Bi$_{2}$Te$_{3}$ (bismuth telluride) (space group P$\bar{3}$1c) | r2SCAN+D4 | volume 37.0 Å³ per atom; vs experiment: Bi2Te3 (R-3m): volume = 33.95 Å³/atom (diffraction)
WOs3 (space group P63/mmc) | r2SCAN | volume 14.4 Å³ per atom
intermetallic Sr$_{2}$Nb$_{3}$Ru$_{8}$Sn$_{5}$ (space group I4/mmm) | r2SCAN+rVV10 | volume 19.1 Å³ per atom
Be4TeO7 (space group P63mc) | r2SCAN | volume 9.1 Å³ per atom; vs experiment: Be4TeO7 (F-43m): volume = 9.06 Å³/atom (diffraction)
Rh$_{6}$RuTe$_{8}$ (rhodium ruthenium telluride) (space group P$\bar{3}$m1) | r2SCAN+rVV10 | volume 20.8 Å³ per atom
ε1-Cu3Ge (space group Pmmn) | revTPSS | volume 12.1 Å³ per atom
Nb$_{2}$Al$_{2}$C (niobium aluminum carbide) (space group P6$_{3}$/mmc) | r2SCAN | volume 15.9 Å³ per atom
Al$_{12}$Cd$_{4}$BaSe$_{9}$S$_{12}$ (space group Cmm2) | r2SCAN+rVV10 | volume 23.9 Å³ per atom
CsCu7Sn8 (space group P-3m1) | LDA | volume 20.6 Å³ per atom
ScHfSb (space group P4/nmm) | r2SCAN | volume 22.8 Å³ per atom
Zr$_{4}$Hf$_{2}$Mg$_{3}$Li$_{6}$N$_{12}$ (space group C2/m) | r2SCAN | volume 10.6 Å³ per atom
Ba11Ti8O26(O2) (space group Pmmm) | r2SCAN+U+rVV10 | volume 14.4 Å³ per atom
Fe$_{2}$Pd$_{6}$B (iron palladium boride) (space group Fm$\bar{3}$m) | r2SCAN | volume 14.0 Å³ per atom
HgAs$_{2}$ (mercury arsenide) (space group P$\bar{3}$m1) | r2SCAN+rVV10 | volume 26.9 Å³ per atom
InZn$_{3}$HgLiS$_{6}$ (space group P1) | r2SCAN | volume 21.5 Å³ per atom
ScPt$_{5}$Si (scandium platinum silicide) (space group P4/mmm) | r2SCAN | volume 15.6 Å³ per atom